DFT results

formula & symmetry & system & theory & remark & result & expt. \\
\hline
Fe$_{2}$Co$_{2}$N & P4/mmm & at 2.5 GPa & PBE & - & electronic density of states near the Fermi level (within about 0.2 eV) 0.868 states/eV per atom; maximum spin magnetic moment on a single atom 2.199 Bohr magnetons & - \\
CsKH$_{6}$HfO$_{6}$ & R3 & - & PBE & doubtful: it relaxed to a cell whose proportions differ from the given one's by over 8% & hole effective mass m$_{h}$* harmonically averaged over directions 3.254 m0 & - \\
TiSi$_{2}$O$_{6}$ & C222 & - & r2SCAN & doubtful: it includes the strain energy of another functional's geometry & formation energy -3.1 eV atom⁻¹ & - \\
TiHfSe$_{4}$ & P$\bar{3}$m1 & - & rev-vdW-DF2 & - & ρ 6.492 g/cm3; average distance from each atom to its closest neighbor 2.618 Å; a 3.636 Å; c-axis lattice parameter 12.12 Å; average of the 6 shortest interatomic distances from the Hf site 2.655 Å & - \\
MgZnO$_{2}$ & P3m1 & - & WC & - & calculated minimum direct band gap 1.629 eV & MgZnO2 (alloy, P63mc): band gap = 4.5 eV (film) \\
In$_{2}$TeSe & P$\bar{6}$m2 & - & r2SCAN+D3(BJ) & - & formation energy -0.5 eV atom⁻¹ & - \\
IrCoGe & P6$_{3}$/mmc & at 12 GPa & r2SCAN & - & electronic density of states near the Fermi level (within about 0.2 eV) 0.598 states/eV per atom & - \\
SnHfSi$_{2}$O$_{8}$ & Pm & Pm order with 44% unlike pairs & MACE-MPA-0 (machine-learned potential) & - & cell volume per atom 10 Å^3/atom & - \\
MgCd$_{4}$ZnS$_{6}$ & P3m1 & +2.4% biaxial strain in the (10-10) plane & PBEsol & - & cell volume per atom 24 Å^3/atom & - \\
cinnabar-type HgSe & P3221 & +2.25% biaxial strain in the (0001) plane & HSEsol & - & calculated electronic band gap 1.2 eV & unstrained HgSe (F-43m): band gap = 0.0 eV (zero-gap material) \\
Ti3CN2 & P-3m1 & - & GFN1-xTB (tight binding) & - & shear modulus (VRH average) 112.7 GPa; Young's modulus (Voigt–Reuss–Hill average) 293.0 GPa; elastic modulus C$_{11}$ 400.5 GPa; elastic modulus C$_{12}$ 168.4 GPa; elastic modulus C$_{13}$ 165.4 GPa; elastic modulus C$_{33}$ 402.3 GPa & - \\
Al6Se5S & - & sheet, +2% biaxial strain in its plane & LDA & - & conduction band minimum below the vacuum level 4.0 eV & - \\
AuBi$_{3}$ & P4/mmm & - & PBEsol & - & a 3.153 Å; c-axis lattice parameter 12.12 Å; ρ 11.35 g/cm3; average distance from each atom to its closest neighbor 2.857 Å; shortest Bi–neighbor distance in the first coordination shell 2.758 Å; largest Bi–ligand distance in the first coordination shell 3.303 Å & - \\
mercury(I) fluoride & I4/mmm & - & rev-vdW-DF2 & - & cell volume per atom 19 Å^3/atom & volume = 18.25 Å³/atom (diffraction) \\
antimony triselenide & Pnma & -4.5% uniaxial strain along [001] & PBE+D3(BJ) & - & CBM effective mass 0.23 m0 & unstrained Sb2Se3 (Pnma): electron mass = 2.2 m_e \\
CdZnS$_{2}$ & P3m1 & +1% uniaxial strain along [11-20] & PBEsol & - & CBM effective mass 0.13 m0 & - \\
cubic LaTiO3 & Pm-3m & +2.4% biaxial strain in the (001) plane, other dimensions held & PBEsol & - & electronic density of states near the Fermi level (within about 0.2 eV) 0.414 states/eV per atom; elastic strain energy 18.23 meV/atom; average in-plane stress (σ$_{xx}$ + σ$_{yy}$)/2 (tensile > 0) 9.742 GPa & - \\
BaSr$_{2}$Sn$_{3}$O$_{9}$ & P$\bar{3}$m1 & - & PBE & without LO-TO splitting & highest Γ-point phonon frequency 749 cm⁻¹ & - \\
NbSe$_{2}$Br$_{2}$ & C2/m & +1.2% biaxial strain in the (001) plane & PBE+D3(BJ) & - & calculated electronic band gap 0.6 eV & - \\
gamma-TiFeH$_{2}$ & Cmmm & started as P2/m & r2SCAN & not the ground state & magnetic moment 0.3 μ_B/atom & - \\
Cd$_{2}$SeTe & P3m1 & - & r2SCAN+rVV10 & - & formation energy -0.6 eV atom⁻¹ & - \\
CsCl-type cesium hydride & - & +2.25% shear strain between [110] and [001] & PBE+D3(BJ) & - & direction-averaged optical dielectric constant 3.557 & - \\
Ga3AlAs3P & Amm2 & - & HSE06@PBE & - & calculated electronic band gap 1.7 eV & - \\
Fe2MnPt3Ni2 & Pmmm & - & rVV10 & not the ground state; doubtful: it includes the strain energy of another functional's geometry & formation energy -0.1 eV atom⁻¹ & - \\
AgIn & P$\bar{6}$m2 & +1.5% biaxial strain in the (0001) plane & PET-OMat-S (machine-learned potential) & without LO-TO splitting & highest Γ-point phonon frequency 138 cm⁻¹ & - \\
Cr$_{6}$FeNi & Pm$\bar{3}$ & - & r2SCAN & - & electronic density of states near the Fermi level (within about 0.2 eV) 1.057 states/eV per atom; spin polarisation near the Fermi level -6.27 %; maximum spin magnetic moment on a single atom 2.172 Bohr magnetons & - \\
GeBi$_{2}$Te$_{4}$ & - & 2D sheet, +2% uniaxial strain along a shortest lattice vector, other dimensions held & PBE & doubtful: the gap is so narrow that the bands may be inverted & hole effective mass m$_{h}$* harmonically averaged over directions 0.616 m0 & - \\
Sr2MgWO6 & I4/m & - & LDA & doubtful: it includes the strain energy of another functional's geometry & energy relative to the P4/mbm phase -183.9 meV/atom & - \\
Mo$_{4}$S$_{7}$Se & P3m1 & at 4 GPa & PBE+D3(BJ) & - & change in cell volume -5.798 % & - \\
SnGeSe$_{2}$ & P2$_{1}$/m & - & rev-vdW-DF2 & - & formation energy -0.3 eV atom⁻¹ & - \\
Li$_{4}$AgBr$_{5}$ & R$\bar{3}$m & - & PET-MAD-S 1.6 (machine-learned potential) & - & bulk modulus B$_{0}$ 31 GPa & - \\
Fe$_{2}$Pt$_{3}$Ni$_{3}$ & P$\bar{4}$m2 & - & PBE & - & electronic density of states near the Fermi level (within about 0.2 eV) 0.816 states/eV per atom; spin polarisation near the Fermi level -55.76 %; maximum spin magnetic moment on a single atom 3.168 Bohr magnetons & - \\